DFT results

LaTaN2O (space group Fmmm) (+2% uniaxial strain along [010], other dimensions held) was studied in DFT-r2SCAN (remark: doubtful), where its electron effective mass m* equals 0.38 mₑ.

TiW (space group Cmmm) (+3% equibiaxial strain in (010)) was studied in EAM (force field), where its strain energy per atom equals 31.97 meV atom⁻¹ and its average in-plane stress (tensile positive) equals 9.652 GPa.

Within DFT-r2SCAN, Mo<sub>2</sub>STe<sub>3</sub> (space group P-3m1) (remark: doubtful: the gap is so narrow that the bands may be crossed or inverted) is found to have a calculated E<sub>g</sub>^dir of 0.060 eV.

Ni<sub>2</sub>SSe (space group P-6m2) (4.5 GPa) was studied in DFT-PBEsol, where its volume equals 13 Å³/atom.

HfTiSi<sub>2</sub> (space group P2<sub>1</sub>/m) (+1.2% equibiaxial strain in (001)) was studied in PET-OMat-S (machine-learned potential), where its strain energy per atom equals 3.848 meV atom⁻¹ and its average in-plane stress (tensile positive) equals 3.132 GPa.

Within DFT-PBE, TiWO<sub>5</sub> (space group Pmn2<sub>1</sub>) is found to have a calculated E<sub>g</sub>^dir of 1.873 eV.

Within DFT-PBEsol, LaFeNi<sub>4</sub> (space group P-6m2) (+1.2% equibiaxial strain in (11-20)) is found to have a net magnetization of 0.6 μB/atom.

cubic lanthanum ferrite (6 GPa) was studied in WC, where its calculated energy gap equals 0.0 eV.

PtInTl (space group F-43m) was studied in DFT-PBE, where its ΔE<sub>f</sub> equals -0.2 eV per atom.

SnSi<sub>4</sub>C<sub>5</sub> (space group R3m) (3 GPa) was studied in PET-MAD-S 1.6 (machine-learned potential), where its volume equals 11 Å³/atom.

A sheet of HfReS2Se2 (on the lattice of MoReS2Se2) was studied in DFT (LDA) (remark: doubtful), where its work function φ equals 5.8 eV.

Cd6HgTe7 (space group R3m) was studied in DFT-PBE, where its calculated E<sub>g</sub>^dir equals 0.194 eV.

PdNiGe<sub>2</sub> (space group Pmn2<sub>1</sub>) (+3% [001] uniaxial strain) was studied in DFT-PBEsol, where its density of states within about 0.2 eV of the Fermi energy equals 0.291 states/eV per atom, its strain energy per atom equals 3.922 meV atom⁻¹ and its uniaxial tensile stress (negative in compression) equals 3.005 GPa.

Ga<sub>2</sub>BP<sub>3</sub> (space group P3m1) was studied in DFT-PBEsol, where its mass per unit volume equals 3.924 g/cm3, its average nearest-neighbor distance ⟨d<sub>NN</sub>⟩ equals 2.156 Å, its a equals 3.631 Å, its lattice parameter c equals 9.015 Å and its mean B-site bond distance (CN = 4) equals 2.123 Å.

Within WC, Li<sub>2</sub>PbNAs (space group P4/mmm) (-1% equibiaxial strain in (001)) is found to have a density of states within about 0.2 eV of the Fermi energy of 0.559 states/eV per atom.

Within DFT-PBE, PdNi<sub>3</sub>Si<sub>4</sub> (space group Pm) is found to have a density of states within about 0.2 eV of the Fermi energy of 0.262 states/eV per atom.

Within DFT (LDA), Ge<sub>3</sub>Br<sub>2</sub>I<sub>4</sub> (space group P-3m1) (-2% equibiaxial strain in (0001)) is found to have a volume of 31 Å³/atom.

Ir<sub>2</sub>ZnSi<sub>2</sub> (space group P-3m1) was studied in PET-MAD-S 1.6 (machine-learned potential) (remark: without LO-TO splitting), where its highest Γ-point phonon frequency equals 351 cm⁻¹.

In the lab, PtSi (Pnma) shows a volume of 14.79 Å³/atom (diffraction). Within DFT-PBEsol, PtSi (platinum silicide) (space group Pm-3m) is found to have a volume of 14 Å³/atom.

Within DFT-PBEsol, RuCoAl2 (space group P21) (+3% biaxial strain in the (100) plane) is found to have a density of states within about 0.2 eV of the Fermi energy of 0.823 states/eV per atom.

Within DFT-PBE, ScInN2 (space group R3m) is found to have a hole eff. mass (directional harmonic avg.) of 0.935 mₑ, a Hill shear modulus of 46.47 GPa, a Young's modulus (Voigt–Reuss–Hill average) of 124.6 GPa, an elastic constant C<sub>11</sub> of 216.9 GPa and an elastic constant C<sub>12</sub> of 101.6 GPa.

In<sub>3</sub>Al<sub>2</sub>P<sub>5</sub> (space group I-4m2) (+2% biaxial strain in (001), no Poisson relaxation) was studied in PET-OMat-S (machine-learned potential), where its strain energy per atom equals 8.649 meV atom⁻¹ and its average in-plane stress (tensile positive) equals 2.761 GPa.

Na<sub>3</sub>Bi<sub>2</sub> (space group C2/c) (+1.2% [100] uniaxial strain) was studied in SevenNet-l3i5 (machine-learned potential), where its volume equals 32 Å³/atom.

Within DFT-HSE06, TiSi<sub>2</sub>O<sub>6</sub> (space group C2) is found to have a calculated E<sub>g</sub>^dir of 6.172 eV.

Within DFT-PBEsol, Nb<sub>4</sub>RuAlC<sub>2</sub> (space group P-3m1) (strained +6.75% in shear between [0001] and [11-20]) is found to have a calculated energy gap of 0.0 eV.

When unstrained GeS (Pnma) is measured, the smallest direct gap is 1.6 eV (single crystal, room-temperature absorption). Within DFT-PBEsol, GeS (germanium monosulfide) (space group Fm-3m) (at the lattice parameters of GeSe) (remark: doubtful: the gap is so narrow that the bands may be crossed or inverted) is found to have a calculated E<sub>g</sub>^dir of 0.049 eV.

Within DFT-PBEsol, IrAu<sub>2</sub>CdZn<sub>4</sub> (space group R-3m) is found to have a volume of 15 Å³/atom.

BiGaO<sub>3</sub> (space group P6<sub>3</sub>/mmc) (3 GPa) was studied in PET-OMat-S+D3(BJ) (machine-learned potential), where its volume equals 13 Å³/atom.

Within MACE-MPA-0 (machine-learned potential), Lu<sub>2</sub>GaAlO<sub>6</sub> (space group C2/m) is found to have a K<sub>0</sub> of 177 GPa.

GeSiO<sub>4</sub> (space group Cmmm) (-2% equibiaxial strain in (001)) was studied in rigid-ion Morse (force field), where its strain energy per atom equals 11.34 meV atom⁻¹ and its average in-plane stress (tensile positive) equals -10.70 GPa.

ZnSnP2 (space group Fdd2) (I-4 order) was studied in DFT (LDA), where its relative energy vs. I-42d ordering equals 0.000 meV atom⁻¹.

Within HSE06@PBE, ZrSnS2Se2 (space group P3m1) (+1% uniaxial strain along [1-100]) is found to have a calculated energy gap of 1.3 eV.